Simulation summary

O₂V(B) by r2SCAN+U -> V/N 11.4 A^3/atom; vs measured: volume = 11.42 Å³/atom (diffraction)
double perovskite Ba₂GdNbO₆ (space group I4/m) by r2SCAN -> V/N 15.4 A^3/atom; vs measured: volume = 15.33 Å³/atom (diffraction)
Sr2RuO5 (space group Pnma) by r2SCAN -> V/N 13.3 A^3/atom
trigonal BiO₆SbSr (space group P3̄1c) by r2SCAN -> V/N 15.3 A^3/atom
α-O₆SrTa₂ by r2SCAN -> V/N 13.2 A^3/atom; vs measured: volume = 13.12 Å³/atom (diffraction)
rhombohedral IrO₆Sr₃ (space group R3̄) by r2SCAN -> V/N 15.9 A^3/atom
monoclinic CaN (space group C2/m) by r2SCAN -> V/N 17.5 A^3/atom
monoclinic Au₂F₈Mg (space group P2₁/c) by r2SCAN -> V/N 13.9 A^3/atom; vs measured: volume = 14.02 Å³/atom (diffraction)
hexagonal Ag₃F₄ (space group P6₃/m) by r2SCAN -> V/N 15.3 A^3/atom
hexagonal O₄Sn₃Sr (space group P6̄2c) by r2SCAN -> V/N 18.2 A^3/atom
orthorhombic PtSeSn (space group Pca2₁) by r2SCAN -> V/N 21.0 A^3/atom
trigonal Ba₃O₉TiZr₂ (space group P3̄m1) by r2SCAN -> V/N 14.1 A^3/atom
trigonal AsCrO₆Sr (space group P312) by r2SCAN+U -> V/N 12.6 A^3/atom
tetragonal CuLaO₄Sr (space group I4mm) by r2SCAN -> V/N 13.1 A^3/atom
cubic GeHf₃O₈ (space group P4̄3m) by r2SCAN -> V/N 10.7 A^3/atom
orthorhombic NiP (space group Pbca) by r2SCAN -> V/N 12.5 A^3/atom; vs measured: volume = 12.72 Å³/atom (diffraction)